Computed values

With HSE06, we obtain for a (100)-oriented surface of inverse perovskite Ba3GeO (#62) (15.1 Å thin film) a computed E_gap of 0.25 eV. Experiment gives bulk Ba3GeO (orthorhombic inverse perovskite, Pnma) a band gap of 0.58 eV (ceramic, 300 K, diffuse reflectance). Calculations on InPt4Pd4 (#139) with N12 yield a D(E) averaged from about 0.4 eV below to about 0.4 eV above EF of 1.039 states/eV per atom and a mixing energy relative to Pt8In and Pd8In in the I4/mmm structure of -25.61 meV/atom.